Simulation summary

Li<sub>2</sub>MgCdAs<sub>2</sub> (P-4m2, No. 115), same cell size and shape as Li<sub>2</sub>MgCdP<sub>2</sub>
functional: TASK
calculated E<sub>g</sub>^dir: 2.410 eV

Na<sub>2</sub>BrCl (Cmmm, No. 65)
functional: AM05
calculated E<sub>g</sub>^dir: 4.483 eV

Na<sub>2</sub>N<sub>2</sub>C<sub>2</sub>SO (Pm, No. 6)
functional: DD-r2SCANH
calculated E<sub>g</sub>^dir: 7.357 eV

In<sub>3</sub>Al<sub>2</sub>P<sub>4</sub>Sb (Imm2, No. 44), uniaxial strain ∥ [100]: +1.6%
functional: DD-r2SCANH
calculated E<sub>g</sub>^dir: 1.620 eV

BaAgSeF (P4/nmm), +3% uniaxial strain along [100], other dimensions held
functional: AK13
calculated E<sub>g</sub>^dir: 2.485 eV

SnGe<sub>5</sub>N<sub>8</sub> (F-43m, No. 216), (001)-plane biaxial strain: -0.8%
functional: HISS
calculated E<sub>g</sub>^dir: 4.045 eV

LaBrClI (Pm, No. 6), +1.12% [100]/[010] shear strain
functional: DSH
calculated E<sub>g</sub>^dir: 4.764 eV

RbIO3 (Pmn21), on the lattice of CsIO3
functional: PBE0-1/3+SOC
calculated E<sub>g</sub>^dir: 5.885 eV
measured: unstrained RbIO3 (R3m): band gap = 4.0 eV (powder)

CsLi<sub>2</sub>P (R-3m, No. 166), same cell size and shape as CsLi<sub>2</sub>As
functional: GW (G₀W₀@r2SCAN)
calculated E<sub>g</sub>^dir: 1.808 eV

ZrTiGe2O8 (Immm), at 2.5 GPa
functional: HSE06
calculated E<sub>g</sub>^dir: 3.184 eV

Ag2PtF6 (R-3), +1.5% shear strain between [1-100] and [0001]
functional: LDA
remark: doubtful: it relaxed to a cell whose proportions differ from the given one's by over 8%
calculated E<sub>g</sub>^dir: 1.932 eV

CsSnGaF<sub>6</sub> (P1, No. 1), -3.6% strain along [001], no Poisson relaxation
functional: PBEsol
calculated E<sub>g</sub>^dir: 4.633 eV

Ag<sub>2</sub>CdGeSe<sub>3</sub>Te (Cm, No. 8)
functional: HSEsol
calculated E<sub>g</sub>^dir: 0.660 eV
hole effective mass (harmonic mean over directions): 0.209 m0

AgZn<sub>2</sub>InS<sub>4</sub> (I-42m, No. 121)
functional: HSE06
calculated E<sub>g</sub>^dir: 2.204 eV

MgCdZnTe<sub>3</sub> (P1, No. 1)
functional: DD-r2SCANH
calculated E<sub>g</sub>^dir: 2.823 eV

Ga3SbAs2 (I-4m2)
functional: r2SCANh
calculated E<sub>g</sub>^dir: 0.934 eV